Simulation summary

crystal; space group; system; functional; remark; result; experimental value
yttrium orthoaluminate; R-3c; -; DFT-PBE; -; computed minimum direct band gap 5.083 eV; -
ordered Ga0.75Al0.25N; Pmm2; -; HSE06@PBE; -; computed minimum direct band gap 3.579 eV; Ga0.75Al0.25N (alloy, P63mc): band gap = 3.95 eV (film, 106 nm, 300 K, spectroscopic ellipsometry)
ordered K0.5Li0.5NbO3; R3; -2% (0001) biaxial strain; HSE06@PBE; -; computed band gap 6.03 eV; -
NiZnInAs; P3m1; -; SevenNet-0 (machine-learned potential); -; "elastic constant C44 10.65 GPa; Poisson's ratio (Hill) 0.424; polycrystalline P-wave velocity 3.705 km s⁻¹; polycrystalline transverse sound velocity 1.346 km s⁻¹; Debye temperature from elastic constants 174.0 K"; -
β-cobalt aluminide; -; -; WC; -; "density of states N(E) averaged over approximately EF ± 0.2 eV 0.420 states/eV per atom; average electron speed at the Fermi level 3.224 10⁵ m/s"; -
Cd5Hg3Te8; Pm; -1.5% biaxial strain in the (010) plane; DFT (LDA); -; volume 32.9 Å³ per atom; -
Pt3SeS5; P3m1; -1.5% (0001) biaxial strain; rev-vdW-DF2; -; "ΔE vs. the undeformed cell 5.094 meV per atom; half-trace of the in-plane stress tensor (compression negative) -2.925 GPa"; -
ZrSnSe4; P-3m1; -1% biaxial strain in the (0001) plane; DFT-PBE; -; computed minimum direct band gap 0.929 eV; -
MgZrHg6; P-6m2; -; PET-OMat-S (machine-learned potential); -; "polycrystalline shear modulus in the Voigt-Reuss-Hill approximation 8.56 GPa; isotropic Young's modulus in the Voigt–Reuss–Hill (VRH) scheme 24.48 GPa; elastic constant C11 64.03 GPa; elastic constant C12 59.76 GPa; elastic constant C13 43.77 GPa; elastic constant C33 112.1 GPa"; -
TiTaC2; R3m; -; DFT (LDA); -; heat of formation -0.11 eV per atom; -
Hf2SiN4; Fd-3m; -; DFT-r2SCAN; -; "unit-cell edge length a 8.625 Å; density 9.133 g cm⁻³; mean nearest-neighbour (NN) spacing 1.928 Å; shortest Hf nearest-neighbour distance 2.180 Å; distance from Hf to its farthest first-shell neighbor 2.180 Å"; -
CuLaScO4; I4mm; -; CHGNet 0.3.0 (machine-learned potential); without LO-TO splitting; top zone-centre optical mode 752 cm-1; -
LaY2ScO6; P3m1; -; DFT-PBE; -; conduction-band effective mass 1.32 m_e; -
Fe2CoGa; P4/mmm; -; DFT-PBE; -; volume 12.0 Å³ per atom; Fe2CoGa (Fm-3m): volume = 11.99 Å³/atom (diffraction)
Ge2SbGaTe5; P3m1; -4.5% (0001) biaxial strain, out-of-plane dimension fixed; rev-vdW-DF2; doubtful; density of states N(E) averaged over approximately EF ± 0.2 eV 0.340 states/eV per atom; -
cubic perovskite lead metastannate; -; under an applied pressure of 4 GPa; PBE0; -; computed band gap 3.47 eV; PbSnO3 (Fd-3m) at ambient pressure: band gap = 2.8 eV (powder, UV-vis diffuse reflectance)